DFT results

DFT (LDA) run on triclinic GaAl3In2P6 (P1) (remark: doubtful: it includes the strain energy of another functional's geometry) finished: mixing enthalpy with respect to Cc InAl2P3 and Cc InGa2P3 = 0.928 meV atom⁻¹
PET-OMat-S (machine-learned potential) run on tetragonal CoHf4P (I422) finished: volume per atom = 17.9 Å³/atom
DFT-r2SCAN run on trigonal Al2GaP3 (P3m1), -2.4% uniaxial deformation along [0001], cell otherwise fixed finished: mean NN distance = 2.334 Å, d_min(Al–first shell) = 2.331 Å, maximum distance from Al to its first-shell neighbors = 2.352 Å
GFN1-xTB (tight binding) run on SiGe (P63mc), +1% biaxial strain in the (10-10) plane, other dimensions held finished: lowest zone-center optical phonon frequency (negative if imaginary) = 54.31 cm⁻¹
DFT-r2SCAN run on monoclinic NbTi3B4 (Cm) finished: volumetric mass density = 5.379 g cm⁻³, mean NN distance = 2.095 Å, a-axis length = 6.567 Å, b-axis length = 6.140 Å, unit-cell edge length c = 4.587 Å, conventional unit cell angle β = 111.0 °
DFT-PBEsol run on triclinic scandium dioxide (ScO2) (P-1) finished: lowest zone-center optical phonon frequency (negative if imaginary) = 91.86 cm⁻¹
TM run on tetragonal CdCs2O2 (I4/mmm) finished: harmonic average of the effective mass of holes over crystal directions = 1.980 m_0
mBEEF run on orthorhombic barium zincate (BaZnO2) (Cmcm), +2% (010) biaxial strain finished: volume per atom = 16.2 Å³/atom; vs expt.: unstrained BaZnO2 (P3121): volume 17.00 Å³/atom (diffraction)
DFT-HSE06 run on PtNi2Al (I-4m2) finished: lowest zone-center optical phonon frequency (negative if imaginary) = -140.5 cm⁻¹
r2SCAN+D3(BJ) run on chalcopyrite magnesium silicon arsenide finished: theoretical min. direct gap = 1.477 eV; vs expt.: optical gap 1.83 eV (at an unstated temperature)
SevenNet-l3i5 (machine-learned potential) run on tetragonal NiAgFe (I4mm), lattice fixed to that of FeRhNi (remark: doubtful: it relaxed to a cell whose proportions differ from the given one's by over 8%; without LO-TO splitting) finished: top zone-centre optical mode = 302 cm⁻¹
DFT-r2SCAN run on rhombohedral AlB4N4P (R3m) finished: a-axis length = 2.816 Å, unit-cell edge length c = 34.66 Å, volumetric mass density = 3.291 g cm⁻³, mean NN distance = 1.628 Å